Calculated properties

formula; space group; experimental value; functional; calculated band-gap energy [eV]
Ba4Rh3ZrO12; R-3m; -; HSE06 hybrid DFT; 0.00
Ca4SbAsO; I4mm; -; HSE06 hybrid DFT; 1.82
TiNi5Al4; P4/mmm; -; r2SCAN meta-GGA; 0.00
FeGeSbO6; P42nm; -; HSE06 hybrid DFT; 3.50
BeSiO3; Ibam; -; r2SCAN meta-GGA; 6.36
Ca3GeSi2O9; P-1; -; HSE06 hybrid DFT; 6.26
LiCeU2Se4; P2/m; -; r2SCAN meta-GGA; 0.00
Na2MnUN4; P2/m; -; HSE06 hybrid DFT; 1.35
YNi6Zn6; Immm; -; r2SCAN meta-GGA; 0.00
C17H23NO4; P1; -; HSE06 hybrid DFT; 5.18
Li2O; Fm-3m; optical gap 6.6 eV (optical absorption); HSE06 hybrid DFT; 6.65
C4H4Cl4O3; P21/c; -; HSE06 hybrid DFT; 6.39
LaZrS3; Pnma; -; HSE06 hybrid DFT; 0.00
TiAu2Zn; Fm-3m; -; r2SCAN meta-GGA; 0.00
CsBC3BrF9; P2_13; -; HSE06 hybrid DFT; 7.63
MnGeO; Cm; -; HSE06 hybrid DFT; 0.00
Ru3Sn2S2; R-3m; -; HSE06 hybrid DFT; 0.00
Na2ZnTiO4; I-4; -; HSE06 hybrid DFT; 5.16
KScP2O7; P2_1/c; -; HSE06 hybrid DFT; 7.11
K2WBr4F2; C2/m; -; r2SCAN+U+rVV10; 1.93
La2PtCuSi4; Amm2; -; r2SCAN meta-GGA; 0.00
Y3Sb2As; P-3m1; -; HSE06 hybrid DFT; 0.00
Cs4CdU3O12; Im-3m; -; HSE06 hybrid DFT; 3.63
K4Ta2O7; C2/m; -; HSE06 hybrid DFT; 5.33
CsScP2Se3S4; C2; -; HSE06 hybrid DFT; 2.64
Ag2TeSe2S; Cc; -; HSE06 hybrid DFT; 1.03
Tl3HCl4; Pmn21; -; r2SCAN+rVV10; 3.28
LiYPtGe; F-43m; -; HSE06 hybrid DFT; 1.08
Sr6YRh(BO3)6; R-3; -; HSE06 hybrid DFT; 4.39
BaEuAsI; R3m; -; HSE06 hybrid DFT; 1.22
VGa; P2_1/m; VGa (phase not stated): band gap 0 eV (a metal, no gap); r2SCAN meta-GGA; 0.00
GeS; Imm2; GeS (phase not stated): band gap 1.65 eV (indirect, bulk); HSE06 hybrid DFT; 0.87